First-principles data

Within rVV10, ordered TaWSe₃Te₀.₅S₀.₅ (space group Cm, No. 8) is found to have a N(E) within ~0.4 eV of EF of 0.504 states/eV per atom and a max. Γ phonon freq. (computed cell) of 337.7 1/cm.
Within DFT (PBEsol), CuPt₄ (space group Fmmm, No. 69) is found to have a N(E) within ~0.4 eV of EF of 1.269 states/eV per atom and a max. Γ phonon freq. (computed cell) of 233.2 1/cm.
BaSrBeAs₂ (space group Cm, No. 8) was studied in DFT (r2SCAN), where its N(E) within ~0.4 eV of EF equals 0.086 states/eV per atom, its max. Γ phonon freq. (computed cell) equals 526.4 1/cm and its mixing energy relative to Sr₂BeAs₂ and Ba₂BeAs₂ in the Cmc21 structure equals 10.59 meV atom⁻¹.
Within rVV10, SbAs2P9 (space group P1) is found to have a N(E) within ~0.4 eV of EF of 0.212 states/eV per atom, a max. Γ phonon freq. (computed cell) of 411.7 1/cm and a mixing energy relative to AsP₃ and SbP₃ in the Pm structure of 4.586 meV atom⁻¹.
Within HSEsol, VCuAs (space group P4/nmm, No. 129) is found to have a N(E) within ~0.4 eV of EF of 0.363 states/eV per atom.
IrSn (space group Pnma, No. 62) (in the unit cell of IrGe) was studied in BEEF-vdW, where its N(E) within ~0.4 eV of EF equals 0.506 states/eV per atom.
CrRh (space group P4/mmm, No. 123) was studied in DFT (r2SCAN), where its N(E) within ~0.4 eV of EF equals 0.966 states/eV per atom.
eta-Mn₃N₂ (under uniaxial strain of -0.8% in the [001] direction) was studied in DFT (PBEsol), where its N(E) within ~0.4 eV of EF equals 0.646 states/eV per atom, its max. Γ phonon freq. (computed cell) equals 634.6 1/cm and its highest spin magnetic moment among all atomic sites equals 2.422 μ_B. As measured, unstrained Mn3N2 (I4/mmm) has an ordered moment of 3.4 μB (for Mn, 11 K, neutron powder diffraction).
Within LDA+SOC, HfZrTiMnAl₃ (space group P3m1, No. 156) is found to have a N(E) within ~0.4 eV of EF of 0.844 states/eV per atom, a highest spin magnetic moment among all atomic sites of 1.914 μ_B and a maximum on-site orbital magnetic moment (absolute value) of 0.021 μ_B.
SrCu₂O₃ (space group Pmmn, No. 59) (under uniaxial strain of -0.5% in the [001] direction) was studied in DFT (PBEsol), where its N(E) within ~0.4 eV of EF equals 0.302 states/eV per atom, its energy relative to the unstrained structure equals 0.111 meV atom⁻¹ and its uniaxial stress (tension positive) equals -0.497 GPa.
VP (space group P6̄m2, No. 187) was studied in DFT (LDA) (remark: doubtful: the average over energy may be far from the value at the Fermi level itself, and can even change the other way), where its N(E) within ~0.4 eV of EF equals 0.437 states/eV per atom.
YMgB4 (space group P6/mmm) (1 + 1 superlattice) was studied in DFT (PBEsol), where its N(E) within ~0.4 eV of EF equals 0.292 states/eV per atom, its Hill shear modulus equals 108.0 GPa, its VRH Young's modulus equals 261.8 GPa, its elastic constant C11 equals 355.3 GPa, its elastic constant C12 equals 72.26 GPa and its elastic constant C13 equals 59.11 GPa.
BaSi (space group Pnma) was studied in hybrid DFT (HSE06), where its N(E) within ~0.4 eV of EF equals 0.271 states/eV per atom.
TaNbC (space group Cm) was studied in mBEEF, where its N(E) within ~0.4 eV of EF equals 0.405 states/eV per atom and its mixing energy relative to Nb₂C and Ta₂C in the P3̄1m structure equals -2.622 meV atom⁻¹.
Ta2NbV3Mn6 (space group Cmmm) was studied in BLYP, where its N(E) within ~0.4 eV of EF equals 0.512 states/eV per atom.
Within SG4, HfScTa₂Ga₂ (space group Imma, No. 74) is found to have a N(E) within ~0.4 eV of EF of 0.772 states/eV per atom.
Within hybrid DFT (HSE06), La₂LuY₃Bi₆ (space group C2/m, No. 12) is found to have a N(E) within ~0.4 eV of EF of 0.106 states/eV per atom and a mixing energy relative to LaYBi₂ and LuYBi₂ in the R3̄m structure of 9.320 meV atom⁻¹.
WSi5C6 (space group P3m1) was studied in DFT (LDA), where its N(E) within ~0.4 eV of EF equals 0.177 states/eV per atom.
Within r2SCAN+SOC, LaAuInGa₂ (space group C2, No. 5) is found to have a N(E) within ~0.4 eV of EF of 0.293 states/eV per atom.
Y₃Zn₂CdIn₆ (space group C2/m, No. 12) was studied in LDA (VWN), where its N(E) within ~0.4 eV of EF equals 0.388 states/eV per atom.
Within TM, In2Y6Ga3Si (space group I4mm) is found to have a N(E) within ~0.4 eV of EF of 0.641 states/eV per atom.
Within DFT (LDA), Ti3ZnIn2 (space group P4/mmm) is found to have a N(E) within ~0.4 eV of EF of 0.968 states/eV per atom.
Within DFT (PBEsol), ordered Fe₃Al₀.₅Ga₀.₅Si₂ (space group I4/mmm, No. 139) (under uniaxial strain of +3% in the [001] direction) is found to have a N(E) within ~0.4 eV of EF of 0.662 states/eV per atom, an energy relative to the unstrained structure of 8.139 meV atom⁻¹ and a uniaxial stress (tension positive) of 8.167 GPa.
Within r2SCAN+rVV10, VCr (space group Pm-3m) is found to have a N(E) within ~0.4 eV of EF of 1.032 states/eV per atom and an enthalpy of mixing ΔH_mix with respect to pure Im3̄m vanadium and Im3̄m chromium of -84.44 meV atom⁻¹.
Within DFT (LDA), TaVC2 (space group P4/mmm) is found to have a N(E) within ~0.4 eV of EF of 0.490 states/eV per atom and a max. Γ phonon freq. (computed cell) of 711.8 1/cm.
Hf₃Ta₃Sn₂ (space group R32, No. 155) was studied in DFT (r2SCAN), where its N(E) within ~0.4 eV of EF equals 1.025 states/eV per atom and its max. Γ phonon freq. (computed cell) equals 206.9 1/cm.
Al₆N₂P₂SbAs (space group P1, No. 1) was studied in DFT (r2SCAN), where its N(E) within ~0.4 eV of EF equals 0.047 states/eV per atom.
ordered Mg₀.₃₇₅Hg₀.₃₇₅Zn₀.₂₅O (space group P4mm, No. 99) (in the unit cell of Mg₃Cd₃Zn₂O₈) was studied in hybrid DFT (HSE06), where its N(E) within ~0.4 eV of EF equals 0.031 states/eV per atom.
Within DFT (PBEsol), Zr₆ScGa₂N₃ (space group C2/m, No. 12) is found to have a N(E) within ~0.4 eV of EF of 0.747 states/eV per atom.
Within hybrid DFT (HSE06), WNbRuNi (space group P-1) (remark: doubtful: the average over energy may be far from the value at the Fermi level itself, and can even change the other way) is found to have a N(E) within ~0.4 eV of EF of 0.577 states/eV per atom.
Within DFT (PBEsol), ordered GeTe₁.₇₅Se₀.₂₅ (space group P3m1, No. 156) is found to have a N(E) within ~0.4 eV of EF of 0.566 states/eV per atom and a max. Γ phonon freq. (computed cell) of 173.8 1/cm.
Within DFT (LDA), LiMgSc2Pt2 (space group P-1) is found to have a N(E) within ~0.4 eV of EF of 0.619 states/eV per atom.